DFT results

[PW91] orthorhombic HfGeSn2O8 in Immm, #71: energy of formation = -2.0 eV per atom
[HSE06+D3(BJ)] tetragonal In3AsSb2(100) surface in I-4m2, #119, 4.5 Å film: electron affinity = 3.7 eV
[PET-OMat-S (machine-learned potential)] monoclinic Hf4CN3 in C2/m, #12: volume = 12 Å³ per atom
[PBE0@PBE] tetragonal magnesium cadmium zinc telluride MgCd2ZnTe4 in I-4, #82: computed band gap = 2.7 eV
[DFT (PBEsol)] trigonal indium aluminum antimonide In2AlSb3(11-20) surface in P3m1, #156, 9.1 Å film: surface energy = 0.5 J/m²
[PW91] rock-salt calcium monotelluride(001) surface, 18.9 Å film (remark: doubtful: it includes the strain energy of another functional's geometry): surface energy = 0.3 J/m²
[GFN1-xTB (tight binding)] trigonal Mo2S3Se in P3m1, #156, Sb_S center (site 2 of 3), 16.7% Sb (remark: doubtful: it relaxed to a cell whose proportions differ from the given one's by over 8%): computed gap between filled and empty levels = 0.000 eV
[WC] cubic Tl2SnCl6 (thallium hexachlorostannate) in Fm-3m, #225: computed band gap = 2.2 eV
[DFT (PBEsol)] MgInAlO4 in R3m, Au substituting for Mg, 1 in 4: lattice constant a = 3.314 Å, lattice constant c = 25.40 Å, mean distance from the doped site to its 4 nearest neighbours = 2.189 Å, change in volume per atom = 2.700 %
[DFT (PBE)] tetragonal Cd2ZnSSe2(100) surface in I-4m2, #119, 10.5 Å film: ionization potential = 5.7 eV
[DFT (PBE)] orthorhombic intermetallic NbW(100) surface in Cmmm, #65, 6.4 Å film: work function = 3.8 eV
[DFT (LDA)] hexagonal WS2 (tungsten(IV) sulfide) in P6_3/mmc, #194, two-dimensional structure, 1 layer: electron affinity = 4.0 eV [lab value: WS2 (R3m): electron affinity = 3.62 eV (film, 1 layer, inverse photoemission with UPS)]
[DFT (LDA)] orthorhombic intermetallic WCu(001) surface in Cmme, #67, 8.0 Å film: surface energy = 4.0 J/m²
[PBEsol+D3(BJ)] antifluorite dimagnesium stannide(111) surface in Fm-3m, #225, 15.6 Å film (remark: doubtful: it includes the strain energy of another functional's geometry): surface energy = 0.7 J/m²
[hybrid DFT (HSE06)] trigonal In2AsSb(11-20) surface in P3m1, #156, 4.4 Å film: electron affinity = 3.4 eV
[DFT (PBEsol)] monoclinic ruthenium cobalt silicide RuCoSi2(100) surface in P2_1, #4, 9.1 Å film: density of states within about 0.2 eV of the Fermi level = 0.484 states/eV per atom
[PBEsol+D3(BJ)] monoclinic indium gallium aluminum arsenide InGaAlAs3 in Cm, #8, neutral Vac_As center (next to 2 Al and 2 In), 36-atom cell, from the pure elements (remark: doubtful: it includes the strain energy of another functional's geometry): defect formation energy = 2.7 eV
[DFT (PBE)] trigonal HfZr2CN2 in P3m1, #156, P_N center (next to 3 Hf and 3 Zr), 25% P: density of states within about 0.4 eV of the Fermi level = 0.287 states/eV per atom
[DFT (PBEsol)] monoclinic InGa3Al4P6As2 in Pm, #6: hole mass (harmonic mean over directions) = 0.221 m_e, energy of mixing from Ga2Al2P3As and In2Al2P3As in the Pm structure = -2.037 meV/atom
[DFT (r2SCAN)] Bi4SeTe5, sheet: ionization potential = 5.5 eV
[PET-OMat-S (machine-learned potential)] HfZr4N5 in I4/m: shear modulus (Hill average) = 130.4 GPa, Young's modulus (Hill average) = 331.2 GPa, elastic constant C11 = 458.9 GPa, elastic constant C12 = 145.2 GPa, elastic constant C13 = 115.3 GPa, elastic constant C33 = 492.4 GPa
[DFT (PBEsol)] hexagonal Ca3Ag3P2As in P-62m, #189 (remark: doubtful): static permittivity = 31
[RPBE] layered hexagonal aluminium nitride(11-20) surface, 6.6 Å film: ionization potential = 4.8 eV [lab value: AlN (P63mc): ionisation energy = 9.5 eV (air-exposed epitaxial film, unchanged after sputter and anneal, synchrotron ARUPS)]
[DFT (PBEsol)] trigonal B2NP in P3m1, #156, neutral Vac_B center (3-fold site), 36-atom cell, from the pure elements: defect formation energy = 0.2 eV
[rev-vdW-DF2] SnZnSSe in R3m, neutral Se vacancy, 28-atom cell, from the pure elements: defect formation energy = 1.9 eV
[DFT (LDA)] monoclinic Si (elemental silicon) in C2/m, #12, Ga_Si center (site 2 of 4), 3.12% Ga: computed widest gap near the Fermi level = 0.300 eV, computed gap between filled and empty levels = 0.000 eV [lab value: undoped Si (diamond-type): band gap = 1.1 eV (indirect)]
[PET-OMAD-S+D3(BJ) (machine-learned potential)] rhombohedral WSSe in R3m, #160, two-dimensional structure, 1 layer: cleavage energy = 0.9 J/m²
[DFT (r2SCAN)] B4 magnesium selenide(11-20) surface, 10.6 Å film: surface energy = 0.5 J/m²
[HSE06@PBE] monoclinic indium(II) selenide, two-dimensional structure, 4 layers: ionization potential = 5.8 eV
[DFT (LDA)] trigonal intermetallic MnCu2 in P-3m1, #164: lattice constant a = 2.430 Å, lattice constant c = 6.214 Å, density = 9.509 g/cm³, mean distance to the nearest neighbour = 2.430 Å, shortest distance between two atoms = 2.430 Å
[DFT (PBE)] WC-type niobium(III) nitride(11-20) surface, 4.4 Å film (remark: doubtful: it includes the strain energy of another functional's geometry): surface energy = 2.9 J/m²
[DFT (LDA)] CdO in F-43m, (110) surface, 14.2 Å film: ionization potential = 6.1 eV